First-principles data

1. AgScSeTe (R3m): LDA calculated minimum direct band gap 0.529 eV
2. C7H7IN2Te (P-1), at 2 GPa: HSE06+D3 calculated minimum direct band gap 3.353 eV
3. RbAlSbH (P6₃mc): HSE06 calculated minimum direct band gap 2.491 eV, isotropic shear modulus μ (Hill approximation) 18.58 GPa, Hill Young's modulus EH 45.65 GPa, C11 65.55 GPa, C12 22.78 GPa, C13 10.97 GPa
4. SbCl₅ (P6₃/mmc): TASK calculated minimum direct band gap 2.846 eV
5. ZrPt₂S₆ (C2/m): CAM-B3LYP calculated minimum direct band gap 4.781 eV
6. KNbO₃ (P4mm), +1% isotropic strain within the (110) plane: HSE06 calculated minimum direct band gap 3.823 eV, strain energy per atom 1.542 meV/atom, average in-plane normal stress (+ tensile, − compressive) 2.190 GPa
7. Sr2SnI6 (R-3m), at 1 GPa: LDA calculated minimum direct band gap 1.933 eV
8. 2H-GaAs, [0001], [1-100] shear strain component = +3.6%: HSE06 calculated minimum direct band gap 1.268 eV, median optical transition energy E_med 4.731 eV, strain energy per atom 3.606 meV/atom, shear stress 1.401 GPa [measured: unstrained GaAs (sphalerite, F-43m): band gap = 1.42 eV (298 K)]
9. Al₆C₃N₂ (R-3m): HSE06 calculated minimum direct band gap 1.307 eV
10. Ba₂CdP₂ (Cmc2₁): GLLB-SC calculated minimum direct band gap 1.696 eV
11. RhBiTe (P2₁3), at p = 3 GPa: r2SCAN calculated minimum direct band gap 0.536 eV
12. CsKTeSe (P3m1), uniaxial [11-20] strain of +2.4%, laterally clamped: WC calculated minimum direct band gap 0.900 eV
13. C₃H₂₀Cl₂N₂O₅Pt (P-1), at p = 1 GPa: DD-r2SCANH calculated minimum direct band gap 5.650 eV
14. ZnTe (P6422), -3.6% biaxial strain in the (11-20) plane, other dimensions held: HLE17 calculated minimum direct band gap 1.067 eV [measured: unstrained ZnTe (F-43m): band gap = 2.26 eV]
15. KCaClBr₂ (Cmcm): HSE06 calculated minimum direct band gap 6.046 eV
16. Mg4ZnS5 (R3m), -0.75% uniaxial strain along [11-20]: LDA calculated minimum direct band gap 2.660 eV
17. CsVF₆ (F-43m): LDA calculated minimum direct band gap 3.510 eV
18. Zn₄ScGaO₇ (P6₃/mmc): HSE06 calculated minimum direct band gap 3.198 eV
19. CsSbN₂ (Fd-3m), at p = 1 GPa: LC-ωPBE calculated minimum direct band gap 7.265 eV
20. C₆H₁₆Al₂Cl₄N₂ (P-1): HISS calculated minimum direct band gap 7.963 eV
21. ZnSe (P6₃mc): HISS calculated minimum direct band gap 2.962 eV [measured: ZnSe (F-43m): band gap = 2.8 eV (bulk)]
22. Sn₃Pb₄SeTe₆ (C2/m): TPSS calculated minimum direct band gap 0.297 eV
23. CS₂ (P4₂/mnm), at p = 4.5 GPa: DD-r2SCANH calculated minimum direct band gap 3.943 eV
24. NbVRu₃Si₂ (R3m), +3% isotropic strain within the (0001) plane: HSE06 calculated minimum direct band gap 1.303 eV